Calculated properties

1. Bi<sub>2</sub>CrIrO<sub>6</sub> [P4mm], on the lattice of Bi2CrCoO6: PBEsol largest spin moment on one atom 2.594 μB
2. Mn<sub>2</sub>HgTe<sub>3</sub> [I-4m2], spins ferromagnetic: r²SCAN largest spin moment on one atom 4.444 μB
3. Rb6FeGe2O8 [P-1]: r²SCAN largest spin moment on one atom 3.630 μB
4. LaGdCuO4 [I4mm], +1.5% biaxial strain in the (001) plane, other dimensions held: PBE largest spin moment on one atom 6.770 μB, energy relative to the unstrained cell 6.591 meV/atom, mean in-plane stress, positive in tension 5.286 GPa
5. Ni<sub>3</sub>TeO<sub>6</sub> [R3]: PBE largest spin moment on one atom 1.461 μB [experiment: ordered moment = 2.03 μB (for Ni, neutron powder diffraction)]
6. 1T-Li<sub>2</sub>MnO<sub>2</sub>, +0.5% uniaxial strain along [0001]: PBE+U largest spin moment on one atom 4.538 μB
7. GdOBr [P4/nmm], -1% biaxial strain in the (001) plane: LDA largest spin moment on one atom 6.874 μB
8. 1:2 ordered perovskite Ba<sub>3</sub>NiNb<sub>2</sub>O<sub>9</sub>: PBE+U largest spin moment on one atom 1.800 μB [experiment: ordered moment = 1.81 μB (for Ni, 2 K, neutron powder diffraction)]
9. AgCrS2 [R3m], +2% biaxial strain in the (0001) plane, other dimensions held: PBE+U largest spin moment on one atom 3.330 μB, energy relative to the unstrained cell 6.564 meV/atom, mean in-plane stress, positive in tension 2.744 GPa [experiment: unstrained AgCrS2 (R3m): ordered moment = 2.66 μB (for Cr, 1.5 K, neutron powder diffraction)]
10. VWN<sub>2</sub>Se<sub>2</sub> [P4/mmm]: PBE largest spin moment on one atom 0.940 μB
11. CoMgCr<sub>4</sub>O<sub>8</sub> [F-43m]: PBEsol (remark: not the ground state) largest spin moment on one atom 2.844 μB
12. Mn<sub>4</sub>O<sub>3</sub>S<sub>3</sub> [R32], +3% biaxial strain in the (0001) plane: r²SCAN largest spin moment on one atom 4.352 μB
13. Ba<sub>2</sub>NdPaO<sub>6</sub> [Fm-3m]: PBEsol largest spin moment on one atom 2.842 μB
14. Fe2NiP2O8 [P21/c]: PBE+U largest spin moment on one atom 3.760 μB
15. trigonal MoVSSe₃ [P3m1], keeping the WMoSSe₃ lattice: r²SCAN (remark: doubtful) largest spin moment on one atom 1.085 μB
16. KFe<sub>3</sub>Al<sub>8</sub>O<sub>17</sub> [Cm]: r²SCAN largest spin moment on one atom 4.090 μB
17. Eu7F12Cl2 [P-6]: PBE+U largest spin moment on one atom 6.740 μB
18. K<sub>2</sub>CoI<sub>4</sub> [P2<sub>1</sub>/m], +1.6% biaxial strain in the (001) plane: optB88-vdW largest spin moment on one atom 2.332 μB
19. Ba2TiVS6 [P-3m1], +1% biaxial strain in the (0001) plane: PBEsol largest spin moment on one atom 0.242 μB
20. SrCeH6 [R-3m], +3.38% shear strain between [0001] and [1-100]: PBEsol largest spin moment on one atom 0.146 μB, energy relative to the unstrained cell 1.385 meV/atom, shear stress 1.323 GPa
21. HfVO4 [P-4m2]: TPSS largest spin moment on one atom 0.885 μB
22. Y<sub>2</sub>Cr<sub>12</sub>Sb<sub>7</sub> [P3]: PBE largest spin moment on one atom 3.280 μB
23. GdCu<sub>9</sub>In<sub>2</sub> [P4/mbm]: PBE+U largest spin moment on one atom 6.930 μB
24. ZrCo<sub>2</sub>P<sub>12</sub> [C2/c]: PBE largest spin moment on one atom 0.000 μB